At the DFT (PBEsol) level, CsRb3Gd4Te8 (R-3m) shows a formation enthalpy of -1.39 eV per atom.

At the hybrid DFT (HSE06) level, LaCuSb (P63/mmc) (remark: doubtful: it includes the strain energy of another functional's geometry) shows a formation enthalpy of -0.99 eV per atom.

According to vdW-DF2, LaPt2Ga2 (P4/nmm) (remark: doubtful: it includes the strain energy of another functional's geometry) has a formation enthalpy of -0.83 eV per atom.

At the DFT (r2SCAN) level, InCu5Sn2 (Pmm2) shows a formation enthalpy of 0.11 eV per atom.

According to DFT (LDA), CsLiAgF6 (P-31c) (remark: doubtful: it includes the strain energy of another functional's geometry) has a formation enthalpy of -2.00 eV per atom.

At the DFT (PBEsol) level, Ba4O2TeSe (Amm2) shows a formation enthalpy of -2.24 eV per atom.

According to hybrid DFT (HSE06), Ti2RuNi2Al5 (P4/mmm) (remark: doubtful: it includes the strain energy of another functional's geometry) has a formation enthalpy of -0.65 eV per atom.

At the rMS-RPBEl level, Hf2TiS2Se4 (P3m1) (remark: doubtful: it includes the strain energy of another functional's geometry) shows a formation enthalpy of -1.28 eV per atom.

According to DFT (PBEsol), Pb3SrTa2O9 (P-3m1) has a formation enthalpy of -2.23 eV per atom.

According to r²SCAN+D4, CdI2-type silicon disulfide has a formation enthalpy of -0.73 eV per atom. Measurements on SiS2 (Ibam) find a formation enthalpy of -250 kJ/mol (298 K, thermochemical tables).

At the DFT (PBEsol) level, Hf2NiRh (P4/mmm) shows a formation enthalpy of -0.64 eV per atom.

At the DFT (r2SCAN) level, Nb3VCrN5 (R3m) shows a formation enthalpy of -1.06 eV per atom.

At the r²SCAN+D3(BJ) level, ReW2MoSe8 (Imm2) shows a formation enthalpy of -0.53 eV per atom.

At the vdW-DF3-opt1 level, ScBi2Se4 (R-3m) shows a formation enthalpy of -0.74 eV per atom.

According to DFT (r2SCAN), CaPtS3 (P63/mmc) has a formation enthalpy of -0.89 eV per atom.

According to SevenNet-0 (machine-learned potential), LiAuF2 (R-3m) has a formation enthalpy of -1.81 eV per atom.